Computed values

* L12 Pd3Co, lattice parameters set to Pd3Ir values: PBE total magnetic moment per atom 0.8 μB per atom [experiment: unstrained Pd3Co (alloy, Fm-3m): saturation moment per atom = 0.85 μB (magnetic induction)]
* tetragonal Ru2CaSrO6 [I-42m], (001) in-plane biaxial strain of +1.2%: PBE total magnetic moment per atom 0.4 μB per atom